Calculated properties

At the HSE06 level, K2NaAlF6 [Fm-3m] shows a theoretical band gap of 9.65 eV.

At the r2SCAN+rVV10 level, CdGa2Te4 [I-42m] (remark: without LO-TO splitting) shows a highest zone-center phonon frequency of 227 cm⁻¹. Measurements on CdGa2Te4 (I-4) find a highest zone-centre phonon of 234 cm⁻¹ (Raman scattering).

According to r²SCAN, trigonal SrMgBeSb2 [P3m1] has a formation energy of -0.60 eV per atom.

According to HSE06, tetragonal Sr3Cu2Sc2O5S2 [I4/mmm] has a theoretical least direct gap of 3.10 eV. In experiments on Sr3Cu2Sc2O5S2 (I4/mmm), the band gap is 3.14 eV (undoped).

According to G0W0 with spin-orbit coupling, Sr2AsBr [R-3m] has a theoretical band gap of 2.52 eV.

According to HSE06, cubic SrHF (strontium hydride fluoride) [F-43m] has a theoretical least direct gap of 6.02 eV.

According to r²SCAN, hexagonal Sc3AuBe3Si2 [P-62m] has a volume of 15.1 Å³ per atom.

At the r²SCAN level, Tb3CuGeO7 [P63] (remark: 4f moments left out) shows a net magnetic moment of 0.00 μB per atom.

According to r²SCAN, monoclinic Sr2WO5 [C2/c] (NSP calculation) has a theoretical least direct gap of 3.11 eV. As measured, Sr2WO5 (Pna21) has a band gap of 4.0 eV (powder, UV-vis diffuse reflectance).

According to r²SCAN, ReO3-type calcium zirconium hexafluoride has an electronic permittivity of 1.90, a lowest optical vibration at Γ of 18 cm⁻¹, a highest vibration at Γ, with the longitudinal shift of 629 cm⁻¹ and a mean frequency of the polar vibrations of 201 cm⁻¹.

At the r²SCAN level, Sr4IrPt3P4 [R3] shows a resistivity at 300 K of 259.4 μΩ cm.

At the HSE06 level, double perovskite barium lutetium tantalate shows a theoretical band gap of 5.05 eV.